Q: What does GGA-PBEsol give for cubic selenium (#221)?
A: The compression modulus is 82 GPa.
Measurements on Se (P3121) find a bulk modulus of 8.3 GPa (298 K).

Q: What does vdW-DF-C09 give for Ir6AgNi (P-6m2)?
A: The theoretical E_g is 0.00 eV.

Task: estimate the r²SCAN result for Ni3Ag2CuSn2 (Pmm2) (+1% biaxial strain in the (001) plane).
Answer: longest Ag–neighbour distance in the first coordination sphere 3.112 angstrom and lattice strain Δd/d_0 of the (001) planes -1.701 %

Q: What does r²SCAN give for monoclinic ordered CdS0.75Se0.25 (#12) ((001) plane strained biaxially by -0.5%)?
A: The mean atomic volume is 20.9 Å³/atom.

Task: estimate the GGA-PBEsol result for BaCaTiO4 (I4mm).
Answer: theoretical E_g 1.77 eV

Q: What does PBE+D3(BJ) give for 4H-tin disulfide?
A: The compression modulus is 35 GPa.
Experiment gives SnS2 (berndtite, P-3m1) a bulk modulus of 29 GPa (single crystal, linear P-V fit to 5 GPa, static compression).

Q: What does GGA-PBE give for Sr2HfTiO6 (P4/m) (-1.5% biaxial strain in the (001) plane)?
A: The mean atomic volume is 12.9 Å³/atom.

Q: What does GGA-PBE give for tetragonal MnCoGa2 (#139) (-2.25% [001] uniaxial strain, lateral dimensions fixed)?
A: The net spin moment is 0.00 μB/atom.
In the lab, unstrained MnCoGa2 (Fm-3m) shows a saturation moment per atom of 0.335 μB (5 K, magnetometry).

Task: estimate the r²SCAN result for cubic ScPdZnAl (#216).
Answer: DOS near E_F (about ±0.2 eV) 0.397 states/eV per atom and ⟨v_F⟩ 5.686 10⁵ m/s

Q: What does GGA-PBEsol give for monoclinic Hf3ZrCN3 (#6) (uniaxially strained by +1.6% along [100])?
A: The longest C–neighbour distance in the first coordination sphere is 2.279 angstrom and the mean transverse strain ε_trans is -0.284 %.

Q: What does r²SCAN give for SnGeO4 (F-43m)?
A: The mean atomic volume is 24.7 Å³/atom.

Task: estimate the PET-MAD-S 1.6 (machine-learned potential) result for GaAlBN3 (P3m1) (at 2.5 GPa) (remark: without LO-TO splitting).
Answer: maximum zone-center phonon frequency (no LO-TO splitting) 1123 cm⁻¹